ordered ZnS0.25Se0.5Te0.25 [P3m1] by PBE+D3(BJ) => calculated smallest valence-to-conduction band gap at the same k-point 0.375 eV
ordered ZnIn0.5Al1.5O4 [R-3m], at 12 GPa by r2SCAN+D3(BJ) => calculated smallest valence-to-conduction band gap at the same k-point 3.921 eV
NiTa2 [Fm-3m], -0.8% uniaxial strain along [001] by DFT-PBEsol => ρ_calc 13.73 g/cm³, mean nearest-neighbor separation 2.547 Å, distance from tantalum to the closest atom in its first coordination shell 2.547 Å, maximum first-shell Ta–neighbour separation r_max 2.547 Å, mean lateral strain ε_lat 0.295 %
zinc-blende GaP [F-43m] by DFT-r2SCAN => volume per atom 21 Å3/atom; vs measured: volume 20.24 Å³/atom (diffraction)
PtNiCu2 [C2/m] by DFT-PBE => D(E) averaged from about 0.2 eV below to about 0.2 eV above EF 0.604 states/eV per atom, mean magnitude of the group velocity on the Fermi surface 4.627 10⁵ m/s
dipalladium silicide [Pnnm] by DFT-PBEsol => D(E) averaged from about 0.4 eV below to about 0.4 eV above EF 0.431 states/eV per atom
ordered W0.5Mo0.5S1.5Se0.5 [P3m1] by PBE+D3(BJ) => formation energy -0.9 eV/atom
PtNiTe2 [P-3m1] by DFT-PBE => volume per atom 20 Å3/atom
PbTiO2S [P4/mmm] by RPBE => volume per atom 16 Å3/atom
Pb2FeNbO6 [P4/mmm], on the lattice of Ba2FeNbO6 by DFT-PBE => net magnetization 0.4 Bohr magnetons per atom
HfTi4N5 [Immm], +1.2% shear strain between [010] and [001] by DFT-PBE => D(E) averaged from about 0.2 eV below to about 0.2 eV above EF 0.420 states/eV per atom, ΔE vs. the undeformed cell 0.684 meV per atom, shear component of the stress tensor 1.809 GPa
Li2PbGeSe4 [I-4] by DFT-PBEsol => formation energy -0.6 eV/atom
TaCoAl4 [R-3m] by DFT-PBE => ρ_calc 5.722 g/cm³, mean nearest-neighbor separation 2.508 Å, lattice parameter along the a axis 3.630 Å, ⟨d⟩ from the Ta site to its 6 NNs 2.751 Å
w-aluminium nitride, +1.5% biaxial strain in the (0001) plane, other dimensions held by PET-MAD-S 1.6 (machine-learned potential) => ΔE vs. the undeformed cell 7.130 meV per atom, average in-plane stress (tensile positive) 7.010 GPa
K2NaAlF6 [Fm-3m], -2.25% biaxial strain in the (111) plane by DFT-r2SCAN (remark: without LO-TO splitting) => highest optical phonon frequency at Γ 610 1/cm; vs measured: unstrained K2NaAlF6 (Fm-3m): highest zone-centre phonon 590 cm⁻¹ (infrared band)
ZrNb2CN2 [Immm] by DFT-PBE => formation energy -1.1 eV/atom
ScPb2NbO6 [Pmm2], -1.5% biaxial strain in the (010) plane by SevenNet-l3i5 (machine-learned potential) => volume per atom 14 Å3/atom
Y2ZnP2Br2 [R3m], on the lattice of Y2CdP2Br2 by DFT-r2SCAN => me* 0.27 m_e
dialuminum trisulfide [Cc], -4.5% biaxial strain in the (001) plane, other dimensions held by DFT-PBEsol => calculated smallest valence-to-conduction band gap at the same k-point 2.712 eV; vs measured: unstrained Al2S3 (P61): band gap 4.1 eV
InBNP [P3m1], at 4 GPa by PBE+D3 (remark: without LO-TO splitting) => highest optical phonon frequency at Γ 941 1/cm
face-centered cubic gold by DFT-PBE => D(E) averaged from about 0.2 eV below to about 0.2 eV above EF 0.291 states/eV per atom, mean magnitude of the group velocity on the Fermi surface 13.32 10⁵ m/s
Na4Au2CSe [Amm2] by PET-OMAD-S (machine-learned potential) (remark: without LO-TO splitting) => highest optical phonon frequency at Γ 573 1/cm
Al2B4N5P [P3m1] by DFT (LDA) (remark: doubtful: it includes the strain energy of another functional's geometry) => formation energy -0.6 eV/atom
ordered Hf0.25Zr0.5Ti0.25N [Pmm2] by DFT (LDA) => D(E) averaged from about 0.2 eV below to about 0.2 eV above EF 0.348 states/eV per atom